strontium hafnium niobium oxide (Sr₂HfNbO₆) (P4/mmm, No. 123); PBE; density of states within about 0.2 eV of the Fermi energy 0.264 states/eV per atom
zirconium titanium nitride (ZrTi₂N₃) (C2/c, No. 15); r²SCAN; density of states within about 0.4 eV of the Fermi energy 0.427 states/eV per atom; energy relative to the Immm ordering 0.710 meV/atom
yttrium chromium nickel oxide (YCr₄Ni₃O₁₂) (Im-3, No. 204); PBE+U; maximum local spin moment 2.810 μB
ordered Ba₀.₅Sr₀.₅ZrO₃ (P4/mmm, No. 123); PBEsol; ρ 5.814 g/cm^3; average nearest-neighbor distance ⟨dNN⟩ 2.250 Å
ordered In₀.₂₅Al₀.₇₅N (Cm, No. 8), +1.5% [010] uniaxial strain; PBEsol; calculated band gap Eg 2.27 eV
strontium zirconium tin oxide (Sr₂ZrSnO₆) (P4/mmm, No. 123); WC (remark: doubtful: it includes the strain energy of another functional's geometry); ΔHf -2.78 eV per atom
ordered Ta₀.₅Nb₀.₅P (Cm, No. 8); PBE; ΔHf -0.99 eV per atom
B2 AlPd, (110) in-plane biaxial strain of -1%; MACE-MPA-0 (machine-learned potential) (remark: without LO-TO splitting); top zone-centre optical mode 233 1/cm
intermetallic CoAuSn₈ (C222, No. 21); PBEsol; cell volume per atom 23.1 Å^3/atom
HfKLaO₆Ti (F-43m, No. 216), at 4 GPa; r²SCAN; a 7.944 Å; ρ 6.630 g/cm^3; average nearest-neighbor distance ⟨dNN⟩ 2.122 Å; smallest first-neighbour distance of potassium 2.809 Å; maximum first-shell bond length around potassium 2.809 Å; relative volume variation -1.987 %
intermetallic AgCu₅Sn₂ (Pmm2, No. 25), (001) in-plane biaxial strain of -1.6%; r²SCAN (remark: doubtful: the k-mesh, or the interpolation on it, may be too coarse); strain-induced change in total energy 3.280 meV/atom
ordered Sc₀.₇₅Al₀.₂₅N (C2/m, No. 12); PBE; cell volume per atom 10.8 Å^3/atom
NaH (Fm-3m), +1% biaxial strain in the (001) plane; PBE+D3(BJ) (remark: doubtful; without LO-TO splitting); top zone-centre optical mode 628 1/cm [experiment: unstrained NaH (Fm-3m): highest zone-centre phonon = 500.3 cm⁻¹ (powder, zone-centre TO phonon)]
copper cadmium tin oxide (Cu₂CdSnO₄) (C2/m, No. 12), (001) in-plane biaxial strain of -1.5%; LDA+U; calculated minimum direct band gap 0.745 eV
NaCl-type BrLi; LDA; ΔHf -1.82 eV per atom [experiment: formation enthalpy = -350 kJ/mol (cubic)]
NiAs-type MoN (P6₃/mmc, No. 194), -3% [1-100] uniaxial strain; PBE (remark: without LO-TO splitting); top zone-centre optical mode 619 1/cm
B₃Ca₃LiMgN₆ (R-3m, No. 166), +3.6% (0001) biaxial strain, out-of-plane dimension fixed; r²SCAN (remark: without LO-TO splitting); top zone-centre optical mode 1736 1/cm
ordered SnIn₀.₅Al₁.₅O₄ (Cm, No. 8); HSE06@PBE; calculated band gap Eg 2.10 eV
HfO₈Si₂Sn (I-4m2, No. 119), -1% [001] uniaxial strain; PBEsol; cell volume per atom 10.8 Å^3/atom
Ga₂SiTe (P3m1, No. 156), (0001) in-plane biaxial strain of -1%; r²SCAN+rVV10; cell volume per atom 25.0 Å^3/atom
mercury aluminum gallium sulfide (HgAlGaS₄) (P2, No. 3), [010], [100] shear strain component = +1.5%; PBEsol; average nearest-neighbor distance ⟨dNN⟩ 2.309 Å; smallest first-neighbour distance of mercury 2.536 Å; maximum first-shell bond length around mercury 2.547 Å
HfZrO4 (P21), +1.2% biaxial strain in the (010) plane; PBEsol; electron band mass 1.62 mₑ
ordered AlSe₀.₅S₀.₅, two-dimensional structure; revPBE; electron affinity χ 3.65 eV
magnesium tin oxide (MgSnO₂) (P4/nmm, No. 129); RPBE; calculated band gap Eg 1.92 eV
MgCu2SiSe4 (Pmn21), -4.5% uniaxial strain along [100]; revTPSS; electron band mass 0.15 mₑ
indium oxide (In₂O₃) (Ia-3, No. 206), with the lattice vectors of Gd₂O₃; HSEsol; calculated band gap Eg 1.57 eV [experiment: unstrained In2O3 (cubic bixbyite, Ia-3): optical gap = 3.75 eV]
SSe₃SnW (P3m1, No. 156); MS2 (remark: doubtful: it includes the strain energy of another functional's geometry); ΔHf -0.24 eV per atom
sodium oxide (Na₂O) (Pn-3m, No. 224), with the lattice vectors of Ag₂O; LDA; c11 53.04 GPa; c12 76.56 GPa; c44 5.08 GPa
rhombohedral Sb (R-3m), +1% biaxial strain in the (0001) plane; MACE-MPA-0 (machine-learned potential); lowest q = 0 optical phonon frequency ν_opt (minus sign if imaginary) 119.7 1/cm
ordered SnSe₀.₇₅S₀.₂₅Te, two-dimensional structure, in-plane εxx = εyy = -1%; HSE03; calculated band gap Eg 0.00 eV
ruthenium silicide (Ru₇Si₄) (P-6m2, No. 187); PW91; cell volume per atom 14.4 Å^3/atom
O₂PbTeTi (P4/mmm, No. 123); PBEsol; cell volume per atom 18.1 Å^3/atom